Computed values

Q: What does PBEsol give for LaFe4Al8 (I4/mmm) (-0.75% biaxial strain in the (001) plane)?
A: The lattice parameter a is 8.686 angstrom, the c-axis lattice parameter is 5.007 angstrom, the density ρ is 5.082 g/cc, the average nearest-neighbor distance ⟨dNN⟩ is 2.584 angstrom, the shortest La–neighbor distance in the first coordination shell is 2.979 angstrom and the longest La–X distance (X = first-shell neighbor) is 3.316 angstrom.
In experiments on unstrained LaFe4Al8 (tetragonal, I4/mmm), a = 8.9 Å.

Task: estimate the r2SCAN result for Cu2PtSc2 (#139) (remark: doubtful: the k-mesh, or the interpolation on it, may be too coarse).
Answer: lattice parameter a 3.321 angstrom and c-axis lattice parameter 14.52 angstrom

Q: What does r2SCAN give for Ta3NbO6 (P-1) (+1.2% uniaxial strain along [100])?
A: The lattice parameter a is 6.795 angstrom, the lattice constant b is 6.716 angstrom, the c-axis lattice parameter is 6.728 angstrom, the density ρ is 8.824 g/cc, the average nearest-neighbor distance ⟨dNN⟩ is 2.024 angstrom and the shortest Nb–neighbor distance in the first coordination shell is 2.102 angstrom.

Q: What does PBEsol give for H2KO3PS (#8) ((001) plane strained biaxially by +2%)?
A: The lattice parameter a is 6.620 angstrom, the lattice constant b is 6.380 angstrom, the c-axis lattice parameter is 5.866 angstrom, the density ρ is 2.167 g/cc, the average nearest-neighbor distance ⟨dNN⟩ is 1.507 angstrom and the shortest H–neighbor distance in the first coordination shell is 1.051 angstrom.
In the lab, H2KO3PS (Cm) shows a = 6.549, b = 6.317, c = 5.894 Å (293 K, X-ray diffraction, on the paper's own axes).

Task: estimate the r2SCAN result for PbRu2S6 (#162) (at p = 4 GPa).
Answer: lattice parameter a 6.500 angstrom, c-axis lattice parameter 4.456 angstrom, density ρ 6.127 g/cc, average nearest-neighbor distance ⟨dNN⟩ 2.392 angstrom, shortest Ru–neighbor distance in the first coordination shell 2.351 angstrom and longest Ru–X distance (X = first-shell neighbor) 2.351 angstrom

Q: What does PBEsol give for Co4Fe4NiPt (#38) (uniaxially strained by -4.5% along [001])?
A: The lattice parameter a is 3.586 angstrom, the lattice constant b is 3.635 angstrom, the c-axis lattice parameter is 17.07 angstrom, the density ρ is 10.64 g/cc, the average nearest-neighbor distance ⟨dNN⟩ is 2.452 angstrom and the shortest Fe–neighbor distance in the first coordination shell is 2.416 angstrom.

Q: What does r2SCAN give for CGe4SiSn4 (#1) (at p = 4 GPa)?
A: The lattice parameter a is 5.692 angstrom, the lattice constant b is 6.872 angstrom, the c-axis lattice parameter is 6.948 angstrom, the density ρ is 5.881 g/cc, the average nearest-neighbor distance ⟨dNN⟩ is 2.270 angstrom and the shortest C–neighbor distance in the first coordination shell is 1.875 angstrom.

Task: estimate the PBEsol result for C2Co5Ga (#71) ((001) plane strained biaxially by -0.5%).
Answer: lattice parameter a 2.806 angstrom, lattice constant b 4.927 angstrom, c-axis lattice parameter 10.77 angstrom, density ρ 8.667 g/cc, average nearest-neighbor distance ⟨dNN⟩ 2.004 angstrom and shortest C–neighbor distance in the first coordination shell 1.902 angstrom

Q: What does HSE06 give for NaAlW2O8 (sodium aluminum tungstate) (#164)?
A: The lattice parameter a is 5.571 angstrom, the c-axis lattice parameter is 6.378 angstrom, the density ρ is 5.287 g/cc and the average nearest-neighbor distance ⟨dNN⟩ is 1.843 angstrom.

Task: estimate the r2SCAN result for CaV2O6 (C2/m) (-1.2% biaxial strain in the (001) plane).
Answer: lattice parameter a 9.995 angstrom, lattice constant b 3.598 angstrom, c-axis lattice parameter 7.209 angstrom, density ρ 3.133 g/cc, average nearest-neighbor distance ⟨dNN⟩ 1.778 angstrom and shortest V–neighbor distance in the first coordination shell 1.632 angstrom
In the lab, CaV2O6 (C2/m) shows a = 10.049, b = 3.671, c = 7.033 Å (powder XRD, on the paper's own axes).

Task: estimate the HSE06+D3 result for C14H24Sn2 (#12) (remark: doubtful: two programs disagree under rVV10).
Answer: lattice parameter a 14.60 angstrom

Q: What does PBEsol give for HfFe2B2 (I4/mmm) (+0.75% biaxial strain in the (001) plane)?
A: The lattice parameter a is 3.395 angstrom, the c-axis lattice parameter is 8.835 angstrom, the density ρ is 10.17 g/cc, the average nearest-neighbor distance ⟨dNN⟩ is 2.108 angstrom, the shortest Hf–neighbor distance in the first coordination shell is 2.574 angstrom and the longest Hf–X distance (X = first-shell neighbor) is 2.786 angstrom.

Task: estimate the PBE+U result for NaLaNi6O8 (R-3).
Answer: lattice parameter a 8.142 angstrom and c-axis lattice parameter 9.813 angstrom

Q: What does HSE06+D3 give for C6H18Cl4P2Si (#14) (at p = 1 GPa)?
A: The lattice parameter a is 6.378 angstrom, the lattice constant b is 8.005 angstrom, the c-axis lattice parameter is 12.86 angstrom, the density ρ is 1.666 g/cc, the average nearest-neighbor distance ⟨dNN⟩ is 1.315 angstrom and the shortest H–neighbor distance in the first coordination shell is 1.087 angstrom.

Q: What does r2SCAN give for CuF6Sr2 (#64) (uniaxially strained by +0.5% along [100])?
A: The lattice parameter a is 16.51 angstrom, the lattice constant b is 5.711 angstrom, the c-axis lattice parameter is 5.709 angstrom, the density ρ is 4.352 g/cc, the average nearest-neighbor distance ⟨dNN⟩ is 2.151 angstrom and the shortest Cu–neighbor distance in the first coordination shell is 1.894 angstrom.
When CuF6Sr2 (Cmce) is measured, a = 16.446, b = 5.708, c = 5.708 Å (diffraction, on the paper's own axes). When unstrained CuF6Sr2 (P-4b2) is measured, the density is 4.36 g/cm³ (X-ray density, X-ray powder diffraction).

Q: What does HSE06+D3 give for I6SnSr2 (#166) (at p = 3 GPa)?
A: The lattice parameter a is 4.485 angstrom, the c-axis lattice parameter is 59.58 angstrom, the density ρ is 5.065 g/cc, the average nearest-neighbor distance ⟨dNN⟩ is 3.173 angstrom, the shortest I–neighbor distance in the first coordination shell is 3.137 angstrom and the longest I–X distance (X = first-shell neighbor) is 3.192 angstrom.

Task: estimate the r2SCAN+D3(BJ) result for HfNbS6Sn (#163).
Answer: lattice parameter a 6.293 angstrom, c-axis lattice parameter 11.56 angstrom, density ρ 4.881 g/cc and average nearest-neighbor distance ⟨dNN⟩ 2.498 angstrom

Task: estimate the HSE06 result for Ba2SnTe3 (#15).
Answer: lattice parameter a 15.31 angstrom, lattice constant b 6.954 angstrom, c-axis lattice parameter 9.663 angstrom, density ρ 5.283 g/cc, average nearest-neighbor distance ⟨dNN⟩ 3.242 angstrom and β angle of the conventional unit cell 108.4 deg

Task: estimate the r2SCAN result for Co9HfZr2 (#166) ((0001) plane strained biaxially by -2%).
Answer: lattice parameter a 4.630 angstrom, c-axis lattice parameter 23.85 angstrom, density ρ 10.03 g/cc, average nearest-neighbor distance ⟨dNN⟩ 2.419 angstrom, shortest Hf–neighbor distance in the first coordination shell 2.673 angstrom and longest Hf–X distance (X = first-shell neighbor) 3.275 angstrom

Q: What does r2SCAN give for CrGeMnV (#216) (remark: doubtful)?
A: The lattice parameter a is 5.828 angstrom, the density ρ is 7.733 g/cc and the average nearest-neighbor distance ⟨dNN⟩ is 2.524 angstrom.

Task: estimate the r2SCAN result for Au2HfTi (#12) (uniaxially strained by +2.4% along [100]).
Answer: lattice parameter a 9.590 angstrom, lattice constant b 6.184 angstrom, c-axis lattice parameter 6.866 angstrom, density ρ 14.08 g/cc, average nearest-neighbor distance ⟨dNN⟩ 2.851 angstrom and shortest Hf–neighbor distance in the first coordination shell 2.868 angstrom

Task: estimate the PBE result for Cr4Ge4Sm3 (#71).
Answer: lattice parameter a 3.923 angstrom, lattice constant b 4.209 angstrom and c-axis lattice parameter 26.89 angstrom

Q: What does r2SCAN give for MgTe (magnesium telluride) (#216) (uniaxially strained by -4.5% along [111])?
A: The lattice parameter a is 6.423 angstrom, the density ρ is 3.817 g/cc, the average nearest-neighbor distance ⟨dNN⟩ is 2.760 angstrom, the shortest Te–neighbor distance in the first coordination shell is 2.760 angstrom, the longest Te–X distance (X = first-shell neighbor) is 2.790 angstrom and the average transverse strain is 1.316 %.
As measured, unstrained MgTe (wurtzite, P63mc) has a density of 3.86 g/cm³ (calculated (X-ray) density). As measured, unstrained MgTe (zincblende, F-43m) has a = 6.42 Å.

Q: What does r2SCAN give for CdGa3 (#65) (uniaxially strained by -1% along [010])?
A: The lattice parameter a is 6.335 angstrom, the lattice constant b is 8.225 angstrom, the c-axis lattice parameter is 2.918 angstrom, the density ρ is 7.023 g/cc, the average nearest-neighbor distance ⟨dNN⟩ is 2.918 angstrom and the shortest Ga–neighbor distance in the first coordination shell is 2.918 angstrom.